Calculated properties

With MACE-MPA-0 (machine-learned potential), we obtain for lithium tantalum niobium oxide (Li2TaNbO6) [R-3, No. 148] a modulus of rigidity (Hill average) of 95.42 GPa, a VRH Young's modulus of 233.7 GPa, an elastic stiffness coefficient c11 of 266.2 GPa, an elastic stiffness coefficient c12 of 56.11 GPa, an elastic stiffness coefficient c13 of 94.57 GPa and an elastic stiffness coefficient c33 of 250.2 GPa.
Calculations on GaAlPSb [R3m, No. 160] (-0.75% (0001) biaxial strain) with DFT (PBEsol) yield a lattice constant a of 4.068 Å, a unit-cell parameter c of 20.27 Å, a theoretical density of 4.277 g/cc, a mean NN distance of 2.438 Å, a distance from gallium to the closest atom in its first coordination shell of 2.452 Å and a longest Ga bond length in the first coordination shell of 2.635 Å.
With GLLB-SC, we obtain for Cd3ZnTe2Se2 [Amm2, No. 38] (uniaxially strained by -3.6% along [001]) a calculated smallest direct gap of 1.173 eV.
Calculations on CaCdAlSi2 [P3m1] with MACE-MPA-0 (machine-learned potential) yield an elastic stiffness coefficient c44 of 25.46 GPa.
Calculations on SnGe2O6 [C222, No. 21] (at the lattice parameters of SnSi2O6) with DFT (LDA) yield a mean NN distance of 1.718 Å and a mean bond length between the Ge site and its 4 nearest neighbours of 1.696 Å.
Calculations on GeSi4C [P3m1, No. 156] (+2% (0001) biaxial strain) with DFT (PBEsol) yield a lattice constant a of 3.684 Å, a unit-cell parameter c of 8.973 Å, a theoretical density of 3.101 g/cc, a mean NN distance of 2.152 Å, a distance from silicon to the closest atom in its first coordination shell of 1.902 Å and a longest Si bond length in the first coordination shell of 2.385 Å.
With DFT (PBEsol), we obtain for tantalum tungsten molybdenum silicide (TaWMo2Si8) [Cmm2, No. 35] (pressurized to 1.5 GPa) a lattice constant a of 4.538 Å, a cell length b of 7.891 Å, a unit-cell parameter c of 9.065 Å, a theoretical density of 7.995 g/cc, a mean NN distance of 2.605 Å and a distance from silicon to the closest atom in its first coordination shell of 2.588 Å.
With DFT (PBEsol), we obtain for platinum nickel silicide (PtNiSi2) [Pmn21, No. 31] (pressurized to 3 GPa) a longest Si bond length in the first coordination shell of 2.714 Å and a (V − V0)/V0 of -1.544 %.
As measured, HGaO2 (Pnma) has a volume of 8.21 Å³/atom (303 K, diffraction). Calculations on alpha-HGaO2 [Pnma, No. 62] with DFT (PBEsol) yield an atomic volume of 8.2 Å³/atom.
Calculations on KAgH2O2 [Pma2, No. 28] with LAK yield a hole conductivity effective mass (directional harmonic mean) of 1.552 mₑ.
Experimentally, LaSe (Fm-3m) has a = 6.06 Å (rock-salt). Calculations on rock-salt LaSe [Fm-3m, No. 225] with DFT (PBE) yield a lattice constant a of 6.104 Å, a theoretical density of 6.362 g/cc, a mean NN distance of 3.052 Å, a distance from lanthanum to the closest atom in its first coordination shell of 3.052 Å and a longest La bond length in the first coordination shell of 3.052 Å.
Calculations on intermetallic LiRuIn2 [Fm-3m, No. 225] with DFT (PBE) yield a compression modulus of 96 GPa.
With PBE+U, we obtain for copper manganese oxide (Cu5MnO4) [Aea2, No. 41] an atomic volume of 12.9 Å³/atom.
With DFT (LDA), we obtain for tin cadmium oxide (SnCdO2) [P4/nmm, No. 129] an atomic volume of 19.0 Å³/atom.
Calculations on trigonal Te [P3121] (+1.5% biaxial strain in the (11-20) plane, other dimensions held) with PBE+D3(BJ) yield a frequency of the lowest Γ-point optical mode (negative values denote imaginary frequencies) of 77.68 cm⁻¹.
When GeO2 (P42/mnm) is measured, the band gap is 4.68 eV (rutile, 10 K, optical absorption). Calculations on rutile GeO2 [P42/mnm, No. 136] with MS2 yield a calculated E_gap of 1.93 eV.
With DFT (PBEsol), we obtain for platinum nickel silicide (PtNiSi) [F-43m, No. 216] (+3% (110) biaxial strain) (remark: doubtful) a strain energy of 14.68 meV/atom.
Calculations on zirconium selenide (ZrSe2) [P-3m1, No. 164] (uniaxially strained by +1% along [1-100]) with GFN1-xTB (tight binding) (remark: doubtful: it relaxed to a cell whose proportions differ from the given one's by over 8%) yield an atomic volume of 24.6 Å³/atom.
With DFT (PBEsol), we obtain for MnS [F-43m] (at 2 GPa) a net magnetization of 2.10 μB per atom.
Calculations on hafnium tungsten zirconium carbide (Hf3W3Zr2C4) [P3m1, No. 156] (+3.6% (0001) biaxial strain) with PET-MAD-S 1.6 (machine-learned potential) yield a strain energy of 42.10 meV/atom and a mean in-plane stress σ∥ (positive = tensile) of 12.10 GPa.
Calculations on a sheet of SnPtSe4 (-1.2% biaxial strain in its plane) with rev-vdW-DF2 yield an electron affinity of 4.81 eV.
Calculations on Ta3NbN4O4 [Cm, No. 8] with DFT (r2SCAN) yield a lattice constant a of 13.07 Å, a cell length b of 3.862 Å, a unit-cell parameter c of 6.741 Å, a theoretical density of 7.741 g/cc, a mean NN distance of 1.944 Å and a β (conventional cell) of 107.7 °.
Calculations on niobium sulfide (NbS2) [R-3m, No. 166] with PBE+D3(BJ) yield a frequency of the lowest Γ-point optical mode (negative values denote imaginary frequencies) of 227.0 cm⁻¹.
Measurements on In0.5Ga0.5N (alloy, wurtzite, P63mc) find a band gap of 1.75 eV (film, 295 K, optical absorption). With HSE06@PBE, we obtain for indium gallium nitride (InGaN2) [Cm, No. 8] (uniaxially strained by -4.5% along [001]) a calculated smallest direct gap of 1.522 eV.